Computed values

HISS predicts that the (001) surface plane of Hf2Zn3 (Cmcm) (4.2 Å film) has a mean density of states in a window of roughly ±0.2 eV centred on E_F of 0.964 states/eV per atom.
HSEsol gives a (001)-oriented slab of PtCu2 (about 11 Å thick) a mean density of states in a window of roughly ±0.2 eV centred on E_F of 0.305 states/eV per atom.
GGA-PBEsol predicts that Mo2N (Pmmn) has a mean density of states in a window of roughly ±0.2 eV centred on E_F of 0.369 states/eV per atom.
r2SCAN+rVV10 predicts that the (311) surface plane of L12 Fe3Pt (4.4 Å film) has a mean density of states in a window of roughly ±0.2 eV centred on E_F of 0.733 states/eV per atom, a spin polarization around the Fermi energy of -63.55 % and a maximum atom-resolved spin moment of 3.290 Bohr magnetons.
HSE gives a (11-20)-oriented slab of RhCo3Pt (about 8 Å thick, with Cu for the outermost Rh) a mean density of states in a window of roughly ±0.2 eV centred on E_F of 0.312 states/eV per atom, a spin polarization around the Fermi energy of -16.76 % and a maximum atom-resolved spin moment of 2.323 Bohr magnetons.
r2SCAN+SOC gives ScPd5Zn4 (P4/mmm) a mean density of states in a window of roughly ±0.2 eV centred on E_F of 0.316 states/eV per atom.
AM05 gives the (11-20) surface of BaLa3 (R-3m) (11.2 Å film) a mean density of states in a window of roughly ±0.2 eV centred on E_F of 1.717 states/eV per atom.
DFT-LDA gives Sc4RhNi2 (R-3m) a mean density of states in a window of roughly ±0.2 eV centred on E_F of 0.629 states/eV per atom.
GGA-PBEsol predicts that the (010) surface plane of Ti2W2C3 (C2/m) (7.6 Å film) has a mean density of states in a window of roughly ±0.2 eV centred on E_F of 0.602 states/eV per atom.
HISS gives Y3Se2 (R-3c) a mean density of states in a window of roughly ±0.2 eV centred on E_F of 0.601 states/eV per atom.
HSE gives the (10-10) surface plane of MoNiAs (P-62m) (20.6 Å film) a mean density of states in a window of roughly ±0.2 eV centred on E_F of 0.482 states/eV per atom.
r²SCAN predicts that the (10-11) surface plane of La2Pd6Sn (P-3m1) (15.4 Å film) has a mean density of states in a window of roughly ±0.2 eV centred on E_F of 0.541 states/eV per atom.
MS-PBEl gives the (001) surface plane of Ca4IrPt (C2/c) (5.2 Å film) a mean density of states in a window of roughly ±0.2 eV centred on E_F of 0.520 states/eV per atom.
HSE12s+SOC predicts that Te (Pm-3m) has a mean density of states in a window of roughly ±0.2 eV centred on E_F of 0.510 states/eV per atom and a Fermi-surface average of v_F of 15.67 10⁵ m/s.
r2SCAN+D3(BJ)-ATM gives the (110) surface of La3InGe (Fmmm) (11.6 Å film) a mean density of states in a window of roughly ±0.2 eV centred on E_F of 0.888 states/eV per atom.
GGA-PBEsol gives CaY2Cu6 (P6/mmm) a mean density of states in a window of roughly ±0.2 eV centred on E_F of 0.531 states/eV per atom, a Hill-averaged shear modulus G_H of 23.69 GPa, a Young's modulus E in the Hill approximation of 64.64 GPa, an elastic stiffness c11 of 129.9 GPa, an elastic stiffness c12 of 89.45 GPa and an elastic stiffness c13 of 56.66 GPa.
r2SCAN+SOC predicts that the (001) surface of ε-Cu3Sn (Pmmn) (14.3 Å film) has a mean density of states in a window of roughly ±0.2 eV centred on E_F of 0.347 states/eV per atom.
r2SCAN+SOC gives the (001) surface plane of MgHfSb (P4/nmm) (14.7 Å film) a mean density of states in a window of roughly ±0.2 eV centred on E_F of 0.343 states/eV per atom.
DFT-LDA gives the (110) surface plane of VNiGa (I4mm) (15.1 Å film) a mean density of states in a window of roughly ±0.2 eV centred on E_F of 0.862 states/eV per atom.
vdW-DF2 predicts that the (001) surface plane of Ni2Cu13 (P-1) (13.9 Å film) has a mean density of states in a window of roughly ±0.2 eV centred on E_F of 0.404 states/eV per atom.
GGA-PBEsol gives a (100)-oriented slab of VW (about 8 Å thick, with Ta for the outermost V) a mean density of states in a window of roughly ±0.2 eV centred on E_F of 1.062 states/eV per atom.
HSE predicts that the (10-10) surface plane of La2Sc (R32) (5.3 Å film) has a mean density of states in a window of roughly ±0.2 eV centred on E_F of 0.968 states/eV per atom.
r²SCAN predicts that the (10-10) surface plane of YRh4Ga2Al (R-3m) (3.7 Å film) has a mean density of states in a window of roughly ±0.2 eV centred on E_F of 0.523 states/eV per atom.
r2SCAN+SOC gives the (110) surface plane of La2AuGe (Fm-3m) (5.3 Å film) (remark: doubtful) a mean density of states in a window of roughly ±0.2 eV centred on E_F of 1.058 states/eV per atom.
DFT-LDA gives the (110) surface plane of Ru3Pt5 (P4/mmm) (9.6 Å film) (remark: doubtful) a mean density of states in a window of roughly ±0.2 eV centred on E_F of 1.421 states/eV per atom.
HSE predicts that the (110) surface plane of Ta3As (I-4) (14.5 Å film) has a mean density of states in a window of roughly ±0.2 eV centred on E_F of 0.485 states/eV per atom.
AM05 predicts that the (100) surface plane of TiRuAgAl (I-4m2) (5.6 Å film) has a mean density of states in a window of roughly ±0.2 eV centred on E_F of 0.800 states/eV per atom.
In experiments on CeAl (Cmcm), the ordered moment is 1.72 μB (for Ce, by neutron scattering, on a polycrystal). r²SCAN predicts that CeAl (Cmcm) has a mean density of states in a window of roughly ±0.2 eV centred on E_F of 1.438 states/eV per atom, a spin polarization around the Fermi energy of 66.07 % and a maximum atom-resolved spin moment of 0.847 Bohr magnetons.
N12 predicts that Hf2TaNbGe2 (Immm) has a mean density of states in a window of roughly ±0.2 eV centred on E_F of 0.484 states/eV per atom.
r²SCAN gives the (10-11) surface plane of TiCo6Si6 (P6/mmm) (7.3 Å film) (remark: doubtful) a mean density of states in a window of roughly ±0.2 eV centred on E_F of 0.567 states/eV per atom, a spin polarization around the Fermi energy of -8.83 % and a maximum atom-resolved spin moment of 1.546 Bohr magnetons.
PBEsol+SOC predicts that the (100) surface plane of Ni7Al (I4/mmm) (3.5 Å film) has a mean density of states in a window of roughly ±0.2 eV centred on E_F of 1.513 states/eV per atom, a maximum atom-resolved spin moment of 0.688 Bohr magnetons and a maximum absolute site-resolved orbital moment m_orb of 0.069 Bohr magnetons.
HSE predicts that L12 TiAl3 (Pm-3m) has a mean density of states in a window of roughly ±0.2 eV centred on E_F of 0.472 states/eV per atom and a Fermi-surface average of v_F of 6.018 10⁵ m/s.